{"compound": "ZrWO5 (zirconium tungsten oxide)", "space_group": "I4mm", "system": "at a pressure of 4.5 GPa", "method": "PET-OMAD-S (machine-learned potential)", "cell volume per atom [Å³/atom]": 19}
{"compound": "Ba2ZrTiO6", "space_group": "P4/mmm", "method": "MACE-MPA-0 (machine-learned potential)", "cell volume per atom [Å³/atom]": 14}
{"compound": "Sr4Ti3O10", "space_group": "I4/mmm", "method": "r²SCAN", "cell volume per atom [Å³/atom]": 13}
{"compound": "Ba2OsInO6 (barium osmium indium oxide)", "space_group": "Fm-3m", "method": "PBEsol", "remark": "not the ground state", "cell volume per atom [Å³/atom]": 14}
{"compound": "orthorhombic SrRuO3", "system": "biaxial ε_∥ = +1.2%, (100) plane", "measured": "unstrained SrRuO3 (Pnma): volume = 12.08 Å³/atom (diffraction)", "method": "PBEsol", "cell volume per atom [Å³/atom]": 12}
{"compound": "Au", "space_group": "Fm-3m", "measured": "volume = 16.96 Å³/atom (diffraction)", "method": "r²SCAN", "cell volume per atom [Å³/atom]": 18}
{"compound": "FeVO3 (iron vanadium oxide)", "space_group": "R3c", "system": "biaxial ε_∥ = -3%, (0001) plane", "method": "SevenNet-l3i5 (machine-learned potential)", "cell volume per atom [Å³/atom]": 10}
{"compound": "In6TeSe2S3", "space_group": "Cm", "system": "-3.6% uniaxial strain along [100]", "method": "PBE+D3(BJ)", "cell volume per atom [Å³/atom]": 28}
{"compound": "AgScF4 (silver scandium fluoride)", "space_group": "R-3m", "method": "SevenNet-l3i5 (machine-learned potential)", "cell volume per atom [Å³/atom]": 14}
{"compound": "NbReS2Se2", "space_group": "P3m1", "method": "PBE+D3(BJ)", "cell volume per atom [Å³/atom]": 19}
{"compound": "calcite-type InBO3", "measured": "volume = 10.36 Å³/atom (296 K, diffraction)", "method": "PBE", "cell volume per atom [Å³/atom]": 11}
{"compound": "K4PtNiH4", "space_group": "P4/mmm", "system": "-3% uniaxial strain along [110]", "method": "PBE", "cell volume per atom [Å³/atom]": 20}